DFT results

## YPt2Cu (space group P4/mmm, #123)
HISS results
theoretical electronic band gap: 0.0 eV

## C15 TiCr2, +1% axial strain in the [111] direction
r²SCAN results
density of states within about 0.2 eV of the Fermi energy: 0.483 states/eV per atom
strain energy: 0.965 meV per atom
σ (uniaxial, tension positive): 2.320 GPa

## Ga2S2Te (space group Cc, #9), -3% axial strain in the [100] direction
HSE06 results
volume per atom: 26 Å³/atom

## TiRuTe (space group F-43m, #216)
GW (G₀W₀@r2SCAN) results
theoretical direct gap Eg,dir: 1.415 eV

## Li2MgGeS2Se2 (space group C2, #5)
LDA results
remark: doubtful
hole effective mass mh* harmonically averaged over directions: 0.681 m₀

## Sn3Si2Ge2C3 (space group Cm, #8)
r2SCAN+D3(BJ)-ATM results
volume per atom: 17 Å³/atom

## LaMoN3 (space group P21/m)
PET-OMAD-S (machine-learned potential) results
formation energy: -0.8 eV atom⁻¹

## Re2MoS5Te (space group P3m1, #156)
r2SCAN+D3(BJ) results
remark: doubtful
volume per atom: 19 Å³/atom

## AgNCO (space group P21/m, #11)
rVV10 results
remark: without LO-TO splitting
highest Γ-point phonon frequency: 2158 cm⁻¹
expt.: highest zone-centre phonon 2152 cm⁻¹ (powder, FT-IR absorption)

## SrGaSb (space group P3m1, #156)
PET-OMat-S+D3(BJ) (machine-learned potential) results
remark: without LO-TO splitting
highest Γ-point phonon frequency: 173 cm⁻¹

## ordered ZnS0.4Se0.4Te0.2 (space group I-4m2, #119)
GGA-PBEsol results
polycrystalline shear modulus in the Voigt-Reuss-Hill approximation: 29.34 GPa
E_Hill: 76.72 GPa
elastic tensor component C11: 115.0 GPa
elastic tensor component C12: 32.06 GPa
elastic tensor component C13: 53.83 GPa

## Rb2Li2SnO4 (space group C2/m, #12)
GGA-PBEsol results
remark: without LO-TO splitting
highest Γ-point phonon frequency: 636 cm⁻¹

## Cd5ZnSe3Te3 (space group P3m1, #156)
HSE06 results
theoretical direct gap Eg,dir: 1.113 eV
hole effective mass mh* harmonically averaged over directions: 0.300 m₀

## MgZn7S4O4 (space group Cm)
r2SCAN+D4 results
remark: doubtful
hole effective mass mh* harmonically averaged over directions: 0.570 m₀

## Pd5InSe (space group P4/mmm, #123)
LDA results
remark: doubtful: it includes the strain energy of another functional's geometry
formation energy: -0.4 eV atom⁻¹

## Sc4In3N7 (space group R3m, #160)
r2SCAN+SOC results
theoretical direct gap Eg,dir: 1.752 eV